DFT results

ScCuTe2 in P3m1, trigonal (ε_[11-20] = +1%, uniaxial) was studied in DFT (PBE), where its volume per atom equals 26 A^3/atom.
Fe in Fm-3m, cubic was studied in PET-OMat-S (machine-learned potential), where its volume per atom equals 10 A^3/atom. In the lab, it shows a volume of 11.58 Å³/atom (diffraction).
Within DFT (PBEsol), Mo3Fe3Sn2 in Amm2 (-1.2% uniaxial strain along [001]) is found to have a volume per atom of 15 A^3/atom.
FeCoPtNi in Pmmm, orthorhombic (-1.6% (001) biaxial strain) was studied in DFT (PBE), where its volume per atom equals 12 A^3/atom.